Computed values

strontiofluorite (SrF2) was studied in OFR2, where its unit-cell edge length a equals 5.758 Å. In experiments on SrF2 (Fm-3m), a = 5.8 Å (300 K). TiNiSb [F-43m, no. 216] was studied in RPBE, where its unit-cell edge length a equals 6.000 Å. When it is measured, a = 5.872 Å (diffraction). Within r2SCAN+D4, Pd2Si [P-62m] is found to have a unit-cell edge length a of 6.450 Å and a length of lattice vector c of 3.492 Å. When Pd2Si (P-62m) is measured, a = 6.493 Å (Fe2P type). Within DFT-LDA, ErVO4 [I41/amd, no. 141] is found to have a unit-cell edge length a of 6.974 Å and a length of lattice vector c of 6.136 Å. Experimentally, it has a = 7.1, c = 6.28 Å (powder XRD). Zr3Al [Pm-3m] was studied in revPBE+D3, where its unit-cell edge length a equals 4.298 Å. In the lab, Zr3Al (Pm-3m) shows a = 4.372 Å (Cu3Au type). Within HSE06+D3, KAsSe2 [Cc, no. 9] is found to have a unit-cell edge length a of 7.594 Å, a cell length b of 10.192 Å, a length of lattice vector c of 12.466 Å and a unit cell parameter beta of 108.94 °. cubic perovskite CaZrO3 was studied in hybrid DFT (HSE06), where its unit-cell edge length a equals 4.102 Å. Experiment gives it a = 4.02 Å (diffraction). C15 ScAl2 was studied in revPBE+D3, where its unit-cell edge length a equals 7.447 Å. As measured, ScAl2 (Fd-3m) has a = 7.579 Å (MgCu2 type). orthorhombic SiSe2 was studied in optB86b-vdW, where its unit-cell edge length a equals 5.969 Å, its cell length b equals 9.457 Å and its length of lattice vector c equals 5.891 Å. As measured, it has a = 6.003 Å (quoted from Pearson's Handbook, on the paper's own axes). Within DFT (PBEsol), NbMn2 Laves phase is found to have a unit-cell edge length a of 4.753 Å and a length of lattice vector c of 7.799 Å. Experiment gives it a = 4.891, c = 7.969 Å (MgZn2 type (C14)). Within optB88-vdW, orthorhombic perovskite LaGaO3 is found to have a unit-cell edge length a of 5.554 Å, a cell length b of 7.851 Å and a length of lattice vector c of 5.553 Å. When LaGaO3 (Pnma) is measured, a = 3.875 Å (perovskite, on the paper's own axes). Within revPBE, CdSb [Pbca] is found to have a unit-cell edge length a of 6.671 Å, a cell length b of 8.496 Å and a length of lattice vector c of 8.815 Å. Measurements on CdSb (Pbca) find a = 6.47 Å (300 K, on the paper's own axes). Within revTPSS, NdB6 [Pm-3m] is found to have a unit-cell edge length a of 4.113 Å. Experimentally, it has a = 4.11 Å (CaB6 type (D21)). Cr3Ir [Pm-3n] was studied in OFR2, where its unit-cell edge length a equals 4.646 Å. Experiment gives Cr3Ir (Pm-3n) a = 4.678 Å (A15). Within hybrid DFT (HSE06), orthorhombic YF3 [Pnma] is found to have a unit-cell edge length a of 6.271 Å, a cell length b of 6.877 Å and a length of lattice vector c of 4.531 Å. In the lab, it shows a = 6.353, b = 6.85, c = 4.393 Å (diffraction, on the paper's own axes). D024 HfPd3 [P63/mmc] was studied in MS2, where its unit-cell edge length a equals 5.585 Å and its length of lattice vector c equals 9.162 Å. Experiment gives HfPd3 (P63/mmc) a = 5.593, c = 9.193 Å (D0_24). Within r2SCANh, CdI2-type GeI2 [P-3m1] is found to have a unit-cell edge length a of 4.264 Å and a length of lattice vector c of 7.160 Å. Measurements on it find a = 4.249, c = 6.833 Å (hexagonal, single crystal). BaFeSi4O10 [P4/ncc, no. 130] was studied in LAK, where its unit-cell edge length a equals 7.547 Å and its length of lattice vector c equals 16.261 Å. Measurements on BaFeSi4O10 (P4/ncc) find a = 7.495, c = 16.05 Å (gillespite, X-ray diffraction). Within rVV10, KYbSiS4 [P21] is found to have a unit-cell edge length a of 6.463 Å, a cell length b of 6.581 Å, a length of lattice vector c of 8.473 Å and a unit cell parameter beta of 107.99 °. In the lab, it shows a = 6.316, b = 6.557, c = 8.571 Å (single crystal, 298 K, single-crystal X-ray diffraction, on the paper's own axes). braunite (Mn7SiO12) was studied in vdW-DF2, where its unit-cell edge length a equals 9.677 Å and its length of lattice vector c equals 19.002 Å. As measured, Mn7SiO12 (I41/acd) has a = 9.427, c = 18.695 Å (diffraction). C1b MnNiSb was studied in r2SCAN+rVV10, where its unit-cell edge length a equals 5.865 Å. In experiments on it, a = 5.92 Å (C1_b half-Heusler). CsCdInTe3 [C2/c, no. 15] was studied in r2SCANh, where its unit-cell edge length a equals 12.694 Å, its cell length b equals 12.694 Å, its length of lattice vector c equals 24.702 Å and its unit cell parameter beta equals 97.36 °. o-Fe7C3 [Pnma, no. 62] was studied in PBE0 (remark: it relaxed far from the starting structure), where its unit-cell edge length a equals 4.753 Å, its cell length b equals 6.669 Å and its length of lattice vector c equals 12.544 Å. Experimentally, Fe7C3 (Pnma) has a = 4.537, b = 6.892, c = 11.913 Å (diffraction, on the paper's own axes). Within r2SCAN+D4, KIn(TeO3)2 [Pnma, no. 62] is found to have a unit-cell edge length a of 13.271 Å, a cell length b of 5.849 Å and a length of lattice vector c of 8.185 Å. Experimentally, KIn(TeO3)2 (Pnma) has a = 13.304, b = 5.834, c = 8.251 Å (298 K, diffraction, on the paper's own axes).